DFT results

With PBEsol, we obtain for CuZr (Pm-3m) a volume of 16.8 Å³/atom.
Calculations on InGaScAlO6 (Cm) (at 2.5 GPa) with PBE yield a theoretical smallest direct gap of 2.835 eV.
With r²SCAN, we obtain for W₃Ti₃C₅ (Cm) ((001) biaxial strain, ε = +2.4%) a density of states within about 0.4 eV of the Fermi level of 0.362 states/eV per atom.
With GFN1-xTB (tight binding), we obtain for titanium dioxide (P3₁21) a volume of 17.0 Å³/atom. Measurements on TiO2 (P42/mnm) find a volume of 10.41 Å³/atom (diffraction).
Calculations on Ti₂SiGeO₈ (Imm2) ((001) biaxial strain, ε = -3%) with PET-OMat-S (machine-learned potential) yield a volume of 9.4 Å³/atom.
Calculations on germanium nitride (I4̄3d) with SevenNet-l3i5+D3(BJ) (machine-learned potential) yield a volume of 11.4 Å³/atom.
Calculations on sodium bismuthate (R3c) with PBE yield a mean electron effective mass of 0.71 m_e.
Calculations on NaLiNb2O6 (R3) with PBEsol yield a volume of 11.4 Å³/atom.
With PBEsol, we obtain for NaNi2 (Fd-3m) a bulk modulus of 99 GPa.
With PBEsol, we obtain for Y2InGaO6 (P-6m2) (-1% uniaxial strain along [1-100]) a volume of 13.1 Å³/atom.
With PBEsol, we obtain for Ga₂AlLaO₆ (R3) (using the InAlGa₂O₆ cell parameters) a mean distance to the nearest neighbour of 1.941 Å and a mean distance from the La site to its 6 nearest neighbours of 2.455 Å.
Calculations on FeBC (P63mc) with LAK yield a density of states within about 0.2 eV of the Fermi level of 0.119 states/eV per atom, a spin polarisation near the Fermi level of -84.50 % and a largest spin moment on one atom of 3.014 μB.
Calculations on Cd₅S₃Se₂ (I4̄m2) with AM05 yield a formation energy of -0.58 eV/atom.
Calculations on SrKCO₃F (P6̄m2) with PBEsol yield a theoretical band gap of 4.33 eV. Measurements on SrKCO3F (P-6m2) find an optical gap of 6.36 eV (single crystal, UV transmission cut-off wavelength).
With PBE, we obtain for Mo₂W₃HfN₆ (C2/m) ((001) biaxial strain, ε = -3.6%) a lattice constant a of 14.40 Å, a lattice constant b of 2.793 Å, a lattice constant c of 5.904 Å, a density of 14.07 g/cm³, a mean distance to the nearest neighbour of 2.158 Å and a shortest distance from Mo to its first shell of neighbours of 2.148 Å.
With PET-OMAD-S (machine-learned potential), we obtain for HgMgSe₂ (P4̄m2) (remark: without LO-TO splitting) a highest zone-center phonon frequency of 276 cm-1.
Calculations on PbMgF₆ (P4/mmm) (P = 4.5 GPa) with r²SCAN yield a lattice constant a of 4.099 Å, a lattice constant c of 7.926 Å, a density of 4.309 g/cm³, a mean distance to the nearest neighbour of 2.011 Å, a shortest distance from Pb to its first shell of neighbours of 2.000 Å and a longest distance from Pb to its first shell of neighbours of 2.049 Å.
Calculations on zinc-blende silicon carbide (P = 6 GPa) with MEAM (force field) yield a volume of 10.1 Å³/atom. In experiments on SiC (F-43m) at ambient pressure, the volume is 10.35 Å³/atom (diffraction).
Calculations on Ga3V3As8 (P-6) with PBEsol yield a density of states within about 0.4 eV of the Fermi level of 0.493 states/eV per atom, a spin polarisation near the Fermi level of 16.67 % and a largest spin moment on one atom of 0.263 μB.
With r²SCAN, we obtain for SiSn (Imm2) a volume of 27.2 Å³/atom.
With PBE, we obtain for SnRu₂Sr₃O₉ (P4/mmm) ((110) biaxial strain, ε = -2%) (remark: doubtful) a density of states within about 0.4 eV of the Fermi level of 0.308 states/eV per atom.
With SCAN, we obtain for face-centered cubic titanium a volume of 17.3 Å³/atom. As measured, Ti (P63/mmc) has a volume of 17.66 Å³/atom (diffraction).
Calculations on Ba3HfNb2O9 (P4/mmm) with PBE yield a density of 7.110 g/cm³, a mean distance to the nearest neighbour of 2.241 Å, a lattice constant a of 4.148 Å, a lattice constant c of 12.49 Å and a mean distance from the Nb site to its 6 nearest neighbours of 2.071 Å.
Calculations on MgPb₂S₂Se (P3̄m1) ((0001) biaxial strain, ε = +3%) with PBEsol (remark: without LO-TO splitting) yield a highest zone-center phonon frequency of 232 cm-1.